DFT results

When Mg3LuTe4 (Cmmm) is calculated with PET-OMat-S (machine-learned potential), the volume is 27.6 Å³ per atom. Experiment gives C4H3Cl2NS (P21/c) at ambient pressure a volume of 15.05 Å³/atom (293 K, diffraction). When C4H3Cl2NS (P2_1/c) (at 6 GPa) is calculated with rVV10, the volume is 11.4 Å³ per atom. Measurements on unstrained PbS (Fm-3m) find a volume of 25.98 Å³/atom (200 K, diffraction). We ran PET-OMAD-S (machine-learned potential) on PbS (Amm2) (ε_biax = +0.5% in the (001) plane) (remark: doubtful: it relaxed to a cell whose proportions differ from the given one's by over 8%) and found that its volume is 28.9 Å³ per atom. We ran PBEsol on MnGa6 (Cmcm) and found that its volume is 15.3 Å³ per atom. When Ba6Ni5O15 (R32) (at 9 GPa) is calculated with BEEF-vdW, the volume is 13.4 Å³ per atom. When In2NiAu3Sn3 (P3m1) is calculated with PBEsol, the volume is 22.3 Å³ per atom. When Y8Se3 (R-3m) is calculated with r²SCAN+rVV10, the volume is 29.0 Å³ per atom. We ran MS-PBEl on Ca7As3O2 (I4/mmm) and found that its volume is 22.8 Å³ per atom.